Crystal	Symmetry	Case	Method	Remark	Result	expt.
Hf3N4	#141	Al atom occupying a Hf lattice site (AlHf) (4-fold site), 1 out of 12	DFT-PBEsol	-	lattice constant a 6.315 Å; lattice constant c 8.944 Å; mean distance from the doped site to its 4 nearest neighbours 1.982 Å; change in volume per atom -1.638 %	-
Ga3PAs2	#44	-	DFT-PBE	-	lattice constant a 4.008 Å; lattice constant b 12.01 Å; lattice constant c 5.658 Å; density 4.754 g/cm³; mean distance to the nearest neighbour 2.421 Å; mean distance from Ga to its 4 nearest neighbours 2.453 Å	-
WC-type NbN	P-6m2	Ta substituting for Nb, 1 in 18	DFT-PBE	-	lattice constant a 2.960 Å; lattice constant c 2.885 Å; mean distance from the doped site to its 6 nearest neighbours 2.224 Å; change in volume per atom -0.011 %	-
hcp Cd	#194	substitutional Al impurity (AlCd), 1 out of 36	DFT-PBEsol	-	lattice constant a 2.908 Å; lattice constant c 5.737 Å; mean distance from the doped site to its 12 nearest neighbours 3.090 Å; change in volume per atom -0.009 %	-
KMgScN2	#115	In atom occupying a Mg lattice site (InMg), 1 out of 8	DFT-PBEsol	-	lattice constant a 3.924 Å; lattice constant c 6.287 Å; mean distance from the doped site to its 4 nearest neighbours 2.191 Å; change in volume per atom 2.712 %	-
ordered In0.25Ga0.75Se	#8	-	PBE+D3(BJ)	-	lattice constant a 16.27 Å; lattice constant b 3.838 Å; lattice constant c 6.656 Å; density 5.165 g/cm³; mean distance to the nearest neighbour 2.497 Å; β of the conventional cell 97.99 °	-
B1 PbSe	-	As atom occupying a Se lattice site (AsSe), 1 out of 16	DFT-r2SCAN	-	lattice constant a 6.161 Å; mean distance from the doped site to its 6 nearest neighbours 3.010 Å; change in volume per atom -0.834 %	-
PtTe	R-3m	-	PBE+D3(BJ)	-	lattice constant a 3.969 Å; lattice constant c 19.66 Å	a = 3.961, c = 19.815 Å (ZrCl-type rhombohedral, 200 K, hexagonal setting, single crystal x-ray diffraction)
cotunnite-type CaH2	-	-	DFT-r2SCAN	-	lattice constant a 5.895 Å; lattice constant b 3.559 Å; lattice constant c 6.772 Å; density 1.968 g/cm³; mean distance to the nearest neighbour 2.290 Å; shortest distance between two atoms 2.241 Å	a = 5.945, b = 3.592, c = 6.805 Å (powder X-ray diffraction, on the paper's own axes), density = 1.9 g/cm³ (distorted PbCl2 type)
Fe3CoPtNi	#156	-	DFT (LDA)	-	lattice constant a 3.974 Å; lattice constant c 4.960 Å	-
TaWTi2N4	#156	-	DFT-PBEsol	-	lattice constant a 2.878 Å; lattice constant c 22.14 Å	-
CdB4Sn	#47	-	DFT-r2SCAN	-	lattice constant a 3.154 Å; lattice constant b 4.062 Å; lattice constant c 5.463 Å	-
Na5LiF6	#164	-	DFT-PBE	-	lattice constant a 3.248 Å; lattice constant c 15.99 Å	-
ordered SnSe0.5Te0.5	#166	I atom occupying a Te lattice site (ITe), dopant: I, 25%	DFT-PBE	-	lattice constant a 4.337 Å; lattice constant c 45.60 Å; mean distance from the doped site to its 6 nearest neighbours 3.446 Å; change in volume per atom 2.676 %	-
LaY2AlO6	R3	N substituting for O (next to 1 Al, 1 La and 2 Y), 16.7% N	DFT-r2SCAN	-	lattice constant a 5.599 Å; lattice constant c 14.97 Å; mean distance from the doped site to its 4 nearest neighbours 2.258 Å; change in volume per atom 1.694 %	-
Cr	-	(001) film, about 10 Å thick	DFT-PBE	doubtful	lattice constant a 2.846 Å; mean distance to the nearest neighbour 2.410 Å; height between the outermost atoms 8.281 Å	-